the manganese vanadium oxide MnV5O12 in No. 5 was studied in r2SCANh, where its calculated band gap equals 1.29 eV.

Within r2SCAN meta-GGA, Be2GeO4 in No. 62 is found to have a ΔHf of -2.40 eV atom⁻¹.

the sodium scandium carbide NaSc3C in No. 221 (non-spin-polarized) was studied in r2SCAN meta-GGA, where its ΔHf equals -0.05 eV atom⁻¹.

Within Boltzmann equation in PET-MAD, on a structure that the potential relaxed and DFT didn't, with Na's mass set to 107.9, the sodium molybdenum oxide Na2MoO4 in No. 227 (temperature: 300, mass of: Na, mass: 107.9) is found to have an orientationally averaged κph at T = 300 K from the BTE with a machine-learned force field and an artificial mass for one element of 2.54 W/(m·K), a lattice thermal conductivity along the most conductive direction at 300 K from the Boltzmann transport equation (machine-learned potential, atomic mass of one element changed) of 2.54 W/(m·K), a lattice thermal conductivity along the least conductive direction at 300 K (BTE, machine-learned potential, atomic mass of one element changed) of 2.54 W/(m·K), a lattice thermal conductivity anisotropy ratio κ_max/κ_min at 300 K (BTE, machine-learned potential, one element's mass changed) of 1.00, a mean lattice thermal conductivity κl at 300 K from Boltzmann transport using an ML potential, with all elements monoisotopic and one assigned a different mass of 2.71 W/(m·K) and an average phonon linewidth-to-frequency ratio at 300 K from the Boltzmann transport equation using a machine-learned potential with the mass of one element altered of 4.14 %.

Measurements on ZrTiO4 (alloy, Pbcn) find a band gap of 3.65 eV (diffuse reflectance at room temperature). the zirconium titanium oxide ZrTiO4 in No. 29 was studied in HSE06 hybrid DFT, where its calculated band gap equals 4.77 eV.

As4Fe2IrNiTaTi3 in No. 8 was studied in HSE06 hybrid DFT, where its calculated smallest direct gap equals 1.53 eV.

the cerium tin oxide CeSn7O16 in No. 69 (temperature: 300) was studied in Boltzmann equation in PET-OMat, on a structure that the potential relaxed and DFT didn't, where its orientationally averaged κph at T = 300 K from the BTE with MLIP force constants equals 13.66 W/(m·K), its κph at 300 K along the most thermally conductive direction, from the BTE using a machine learning potential (MLP) equals 18.84 W/(m·K), its lattice thermal conductivity along the least conductive direction at 300 K (BTE, machine-learned potential) equals 10.45 W/(m·K), its max-to-min anisotropy ratio of the phonon thermal conductivity at 300 K from BTE calculations with a machine-learned force field equals 1.80, its average lattice thermal conductivity without isotope scattering at 300 K from the Boltzmann transport equation with a machine-learned interatomic potential equals 14.01 W/(m·K) and its mode-averaged relative phonon linewidth ⟨Γ/ω⟩ (MLFF + BTE, 300 K) equals 1.24 %.

Within r2SCAN meta-GGA, the sodium magnesium telluride Na2MgTe2 in No. 36 is found to have a ΔHf of -1.11 eV atom⁻¹.

CHf2N in No. 123 (start: r²SCAN) was studied in G0W0@r2SCAN, where its G0W0 quasiparticle weight at the Fermi level (r2SCAN starting point) equals 0.75, its quasiparticle band narrowing at the Fermi energy (G₀W₀ on top of r²SCAN) equals -5 % and its r2SCAN+G0W0 occupied QP bandwidth equals 8.47 eV.

Pd3P2Se6S2 in P-3m1 was studied in r2SCAN+rVV10, where its net magnetic moment μ equals 0.00 μB per atom.

α-CuMoO4 in No. 2 was studied in r2SCAN+U, where its mass density equals 4.31 g cm⁻³ and its energy relative to competing phases equals 12 meV atom⁻¹.

the lanthanum rhodium tungsten oxide LaRhWO6 in No. 12 was studied in Meep, on r2SCAN+U with the gap of HSE06, where its 365 nm extinction ratio as a wire-grid polarizer equals 3.0 dB and its wire-grid transmission for the passed polarisation at 365 nm equals 92 %.

Within r2SCAN meta-GGA, the technetium silicide Tc5Si3 in No. 123 is found to have a calculated band gap of 0.00 eV.

Within DFT (PBEsol), KGaV2O7 in P21/c (temperature: 300) is found to have a lattice thermal conductivity along the most conductive direction at 300 K from the Boltzmann transport equation with PBEsol of 1.44 W/(m·K), a directionally averaged isotopically pure lattice thermal conductivity κ_lat at 300 K from the Boltzmann transport equation with the PBEsol functional of 1.11 W/(m·K), a four-phonon scattering fraction for heat-carrying phonons at 300 K (BTE, PBEsol) of 27.1 %, a Λ50 (PBEsol phonon BTE, 300 K) of 0.9 nm, a PBEsol lattice thermal conductivity κa at T = 300 K from the Peierls–Boltzmann equation of 0.94 W/(m·K) and a lattice thermal conductivity along the b axis at 300 K from the Boltzmann transport equation with PBEsol of 0.98 W/(m·K).

MgBe4Se5 in I-4 was studied in r2SCAN meta-GGA, where its ΔHf equals -1.01 eV atom⁻¹.

Within Boltzmann equation in r2SCAN+U, the rhodium tungsten oxide Rh2WO6 in No. 150 is found to have a relative contribution of phonon coherences to the lattice thermal conductivity at 300 K (BTE, r2SCAN+U) of 2.00 %, a ratio of κph along the most conductive direction to that along the least conductive (300 K, Boltzmann equation, r²SCAN+U) of 1.47, a r2SCAN+U BTE phonon thermal conductivity κph in the direction of poorest heat conduction at 300 K of 13.34 W/(m·K), an average phonon linewidth-to-frequency ratio at 300 K from the Boltzmann transport equation with r2SCAN+U of 0.70 % and an average lattice thermal conductivity at 300 K (r2SCAN+U) of 15.4 W/(m·K).

PdP2 in Pa-3 (temperature: 600, bands: hse06, doping: 21) was studied in Boltzmann transport with scattering in proportion to the density of states (r2SCAN's bands fitted to HSE06's, with spin-orbit coupling), where its n-type Seebeck coefficient S (n = 10²¹ cm⁻³, T = 600 K, τ⁻¹ ∝ DOS) equals -22 uV/K and its p-type Seebeck coefficient S (p = 10²¹ cm⁻³, T = 600 K, τ⁻¹ ∝ DOS) equals 27 uV/K.

Within HSE06, intrinsic part, bands filled at 300 K, Ir4Li3Mo2Os2Ta in No. 71 is found to have a HSE06 SHC of 296 ħ/e S/cm and a SHC for spin along the spin-current direction (HSE06) of 93 ħ/e S/cm.

Within derived from AMSET without the carriers' screening of phonons (r2SCAN's bands fitted to HSE06's, with spin-orbit coupling), and from the phonons' Boltzmann equation (r2SCAN), the scandium selenide Sc2Se3 in No. 70 (temperature: 300) is found to have a peak n-type ZT at 900 K with the lattice thermal conductivity scaled from 300 K of 0.63.

Experiment gives LiLuF4 (tetragonal I4_1/a, I41/a) a bulk modulus of 85 GPa (Birch-Murnaghan fit to experimental P-V data). Within r2SCAN meta-GGA, the lithium lutetium fluoride LiLuF4 in No. 112 is found to have a bulk modulus B of 93 GPa.

Al2Si7C7N2 in Pmn21 was studied in r2SCAN meta-GGA, where its calculated band gap equals 1.75 eV.

Within r2SCAN with independent particles and G0W0's gap, where absorption reaches 1 per μm, LiLuMg18Se16S4 in P4/m (remark: by direct transitions alone, 1.12 eV above the indirect gap) is found to have an optical absorption edge taken at α = 1 μm⁻¹ of 4.73 eV.

BaSrGaTaO6 in F-43m was studied in PBE0, where its cell volume per atom equals 12.7 Å³/atom.

Within r2SCAN meta-GGA, BaHfK3Nb6O21Rb3 in No. 146 is found to have a cell volume per atom of 13.4 Å³/atom.

Within r2SCAN meta-GGA, BaLa4Ti4O15 in P-3 (remark: without LO-TO splitting) is found to have a highest-frequency Γ mode without LO–TO splitting of 794 cm-1.

Within Boltzmann equation in the hybrid HSE06, Au2BaSiTe4 in No. 23 (temperature: 300) is found to have a mean phonon thermal conductivity at 300 K from Boltzmann transport with the HSE06 hybrid functional of 0.45 W/(m·K), a HSE06-BTE phonon thermal conductivity at 300 K, minimised over all directions of 0.22 W/(m·K), an anisotropy factor κ_lat(max)/κ_lat(min) at T = 300 K from the BTE with the HSE06 hybrid functional of 2.97, a phonon ⟨Γ/ω⟩ at 300 K (HSE06, BTE) of 5.81 % and a proportion of lattice thermal conductivity due to interband phonon tunnelling at 300 K (Boltzmann transport, HSE06) of 16.29 %.

In3MgN3O in No. 26 was studied in r2SCAN+rVV10, where its mass density equals 6.04 g cm⁻³, its energy relative to competing phases equals 124 meV atom⁻¹ and its cohesive energy equals 4.12 eV atom⁻¹.

Within r2SCAN with the coupling to phonons, the calcium beryllium silicide Ca2BeSi3 in No. 191 (spin-orbit: if heavy) is found to have an electronic heat capacity coefficient calculated with r2SCAN, after any correction for spin-orbit interaction of 6.19 mJ/(mol K²).

the calcium molybdenum oxide CaMo2O4 in No. 2 (temperature: 900, bands: hse06, carriers: electrons, doping: 19) was studied in phonons at Γ and the response to a field (r2SCAN), where its static dielectric constant used in AMSET equals 13.9 and its effective phonon energy for polar optical scattering equals 64 meV.

Within r2SCAN meta-GGA, the (401) surface of MnFe6Co2 in C2/m is found to have a surface energy γ of 2.38 J/m^2.

Within r2SCAN+rVV10, AsTa2Te in No. 187 is found to have a cell volume per atom of 19.1 Å³/atom.

Within r2SCAN meta-GGA, the magnesium mercury cadmium sulfide Mg2HgCdS4 in No. 121 is found to have a mass density of 4.23 g cm⁻³, an energy relative to competing phases of 26 meV atom⁻¹ and a cohesive energy of 3.16 eV atom⁻¹.